trigonal Sn7Ge3PbSi (space group P3m1), at 4.5 GPa / PET-OMat-S (machine-learned potential) / softest optical mode frequency at q = 0 (negative if unstable): 19.37 cm⁻¹
triclinic Ga4Se7S (space group P1) / MS0 (remark: doubtful: it includes the strain energy of another functional's geometry) / formation energy per atom: -0.43 eV atom⁻¹
tetragonal Sn4AuNi (space group P4/mmm) / SevenNet-l3i5 (machine-learned potential) / formation energy per atom: -0.14 eV atom⁻¹
Cd4SSeTe2 (space group R3m) / TASK / hole conductivity effective mass (directional harmonic mean): 0.342 m0
tetragonal PdTiHf (space group P4/nmm), on the lattice of HfTiCu / HSE06 hybrid DFT / electronic DOS in a window of about ±0.2 eV centered on the Fermi energy: 0.576 states/eV per atom
Ca3GeO (space group Imma) / r2SCAN meta-GGA / average volume per atom: 20.9 A^3/atom; vs expt.: Ca3GeO (Pm-3m): volume 21.14 Å³/atom (diffraction)
orthorhombic Ni6NbTa (space group Cmmm) / PET-OMAD-S (machine-learned potential) / shear sound speed (polycrystalline): 3.070 km s⁻¹ / Θ_D (elastic): 446.8 K
rhombohedral TiBaO3 (space group R3m), at 8 GPa / PET-OMAD-S (machine-learned potential) / softest optical mode frequency at q = 0 (negative if unstable): 84.79 cm⁻¹
trigonal Ti4S5Te3 (space group P3m1), +2.4% uniaxial strain along [11-20], other dimensions held / rVV10 / electronic DOS in a window of about ±0.4 eV centered on the Fermi energy: 0.592 states/eV per atom / E_strain: 3.641 meV/atom / uniaxial stress (+ tensile, − compressive): 2.183 GPa
rhombohedral InAl3AsBi3 (space group R3m), on the lattice of InAl3AsSb3 / HSE06 hybrid DFT / electronic DOS in a window of about ±0.2 eV centered on the Fermi energy: 0.031 states/eV per atom
tetragonal RhLaAs (space group I41md), -2.25% biaxial strain in the (001) plane / HSE06 hybrid DFT (remark: without LO-TO splitting) / highest phonon wavenumber at q = 0 (without LO–TO splitting): 254 cm⁻¹
rhombohedral GaV3O6 (space group R3), on the lattice of ScV3O6 / SOGGA / electronic DOS in a window of about ±0.2 eV centered on the Fermi energy: 0.739 states/eV per atom / spin polarization near E_F: 99.67 % / largest local magnetic moment (spin contribution): 1.873 μ_B
hexagonal TiN (space group P63/mmc) / r²SCAN+SOC / average volume per atom: 9.8 A^3/atom; vs expt.: TiN (Fm-3m): volume 9.49 Å³/atom (diffraction)
Hf3GeSn2 (space group P3m1) / HSE06 hybrid DFT / theoretical electronic band gap: 0.00 eV
orthorhombic Co2C (space group Pnnm), -2.25% biaxial strain in the (001) plane / MS-B86bl / electronic DOS in a window of about ±0.2 eV centered on the Fermi energy: 0.856 states/eV per atom / E_strain: 12.90 meV/atom / average in-plane normal stress (+ tensile, − compressive): -10.73 GPa
RbIBr2 (space group P63/mmc), on the lattice of KIBr2 / DFT (PBEsol) / static ε_r: 5.2
tetragonal PtRu (space group P4/mmm) / HSE06 hybrid DFT / average volume per atom: 14.1 A^3/atom
LaPtSi2 (space group R-3m) / r²SCAN+rVV10 / electronic DOS in a window of about ±0.2 eV centered on the Fermi energy: 0.337 states/eV per atom / average v_F: 5.855 10⁵ m/s
CdGaAlSTe2Se (space group P1) / PET-MAD-S 1.6+D3(BJ) (machine-learned potential) / Hill shear modulus: 19.89 GPa / isotropic Young's modulus in the Voigt–Reuss–Hill (VRH) scheme: 50.65 GPa / frequency of the highest optical mode at Γ in the computed cell: 406.6 cm⁻¹ / mixing energy relative to CdGaAlSSe3 and CdGaAlSTe3 in the P1 structure: 4.382 meV/atom / VRH Poisson's ratio: 0.274 / longitudinal wave velocity of the polycrystalline aggregate: 3.615 km s⁻¹
cubic SnCdCs2Br6 (space group Fm-3m) / HSE06 hybrid DFT / formation energy per atom: -1.39 eV atom⁻¹
cubic RhTiLiSi (space group F-43m) / HSE06 hybrid DFT / theoretical electronic band gap: 1.84 eV
tetragonal Al2NbMo (space group P4/mmm), on the lattice of TiNbAl2 / r²SCAN+rVV10 / ρ_0λ along c: 9.944 10⁻¹⁶ Ω m²
rhombohedral Hg2Pb3Se5 (space group R3m) / r2SCAN meta-GGA / electron effective mass m*: 0.15 m0
V2MoAu (space group P4/mmm) / DFT (PBEsol) (remark: doubtful) / ρ_0λ along c: 7.573 10⁻¹⁶ Ω m²
tetragonal LiRb5SOTe (space group P4mm) / DFT (PBEsol) (remark: doubtful) / hole conductivity effective mass (directional harmonic mean): 1.971 m0
monoclinic InScF4 (space group C2/c) / PET-MAD-S 1.6 (machine-learned potential) (remark: without LO-TO splitting) / highest phonon wavenumber at q = 0 (without LO–TO splitting): 564 cm⁻¹
hexagonal V2HfB6 (space group P6/mmm) / HSE12 / average volume per atom: 8.4 A^3/atom
trigonal InGeS3 (space group P-31m) / r²SCAN+D3(BJ) / cell parameter a: 6.294 angstrom / cell length c: 6.547 angstrom / calculated density: 4.193 g cm⁻³ / average nearest-neighbour interatomic distance: 2.312 angstrom
trigonal Ca3N2 (space group P-3m1), +1.2% biaxial strain in the (10-10) plane / r²SCAN+D3(BJ)-ATM / theoretical electronic band gap: 2.20 eV; vs expt.: unstrained Ca3N2 (α, anti-bixbyite, Ia-3): band gap 1.55 eV
orthorhombic TaTi3Si2 (space group Cmmm) / SevenNet-l3i5 (machine-learned potential) / average volume per atom: 15.6 A^3/atom
CuGaSeS (space group Cc) / DFT-LDA / bulk modulus B_0: 85 GPa
rhombohedral Al3GaInSb5 (space group R3m) / PET-MAD-S 1.6 (machine-learned potential) (remark: without LO-TO splitting) / highest phonon wavenumber at q = 0 (without LO–TO splitting): 319 cm⁻¹